Computed values

Compound; Symmetry; System; experiment; Functional; Remark; Result
beta-V2O5; -; freestanding sheet, 2 monolayers; -; rev-vdW-DF2; -; ionization potential (IP) 9.03 eV
Sb4Se3S3; P2/m; freestanding sheet, 1L; -; r2SCAN+rVV10; -; ionization potential (IP) 5.72 eV
Hg5STe4; R3m; -; -; PBE; -; formation enthalpy -0.13 eV atom⁻¹
Al5Ag; C2/m; -; -; MACE-MPA-0 (machine-learned potential); -; bulk modulus B 82 GPa
ZnTe; -; neutral vacancy on the Te sublattice, supercell of 32 atoms; undoped ZnTe (cubic, F-43m): band gap 2.28 eV (300 K, direct); HSE06@PBE; -; "calculated largest energy gap near the Fermi level 2.317 eV; calculated E_gap (HOMO-LUMO) 2.317 eV"
YKF4; R-3m; (11-20)-oriented surface, 5.9 Å thick layer; -; HSE06@PBE; -; ionization potential (IP) 9.65 eV
L10 AuPd; P4/mmm; -; -; PBE; -; volume 16.6 Å³/atom
Pd2SrAs2; I4/mmm; (100)-oriented surface, 8.7 Å thick layer; -; PBEsol; -; specific surface energy 0.88 J/m^2
LiAgCl2; R3m; (11-20) surface, 8.0 Å film; -; PBEsol; -; conduction band minimum below the vacuum level 3.75 eV
CdMg4Se5; R3m; (11-20)-oriented surface, 8.5 Å thick layer; -; PBE; -; calculated smallest valence-to-conduction band gap at the same k-point 2.266 eV
Zn4SSeTe2; P-42m; neutral S self-interstitial, supercell of 32 atoms; -; HSE06@PBE; -; "calculated largest energy gap near the Fermi level 2.166 eV; calculated E_gap (HOMO-LUMO) 2.166 eV"
α-PbO2-type SnO2; Pbcn; -; SnO2 (Pbcn): band gap 3.74 eV (film, optical transmission); r2SCAN; -; calculated bandgap 1.50 eV
TaTiCN; R3m; (11-20)-oriented surface, 9.2 Å thick layer; -; r2SCAN; doubtful: it includes the strain energy of another functional's geometry; specific surface energy 3.12 J/m^2
MoTaGe2Si2; C2/m; (100)-oriented surface, 8.1 Å thick layer; -; PBE; -; electronic density of states near the Fermi level (within about 0.2 eV) 0.584 states/eV per atom
Si4GeC3; P-43m; neutral Si-on-C antisite, 32-atom cell, from the pure elements; -; RPBE; doubtful: it includes the strain energy of another functional's geometry; defect formation enthalpy ΔHf 1.11 eV
WTaN2; P3m1; (11-20)-oriented surface, 9.1 Å thick layer; -; r2SCAN; -; calculated bandgap 0.00 eV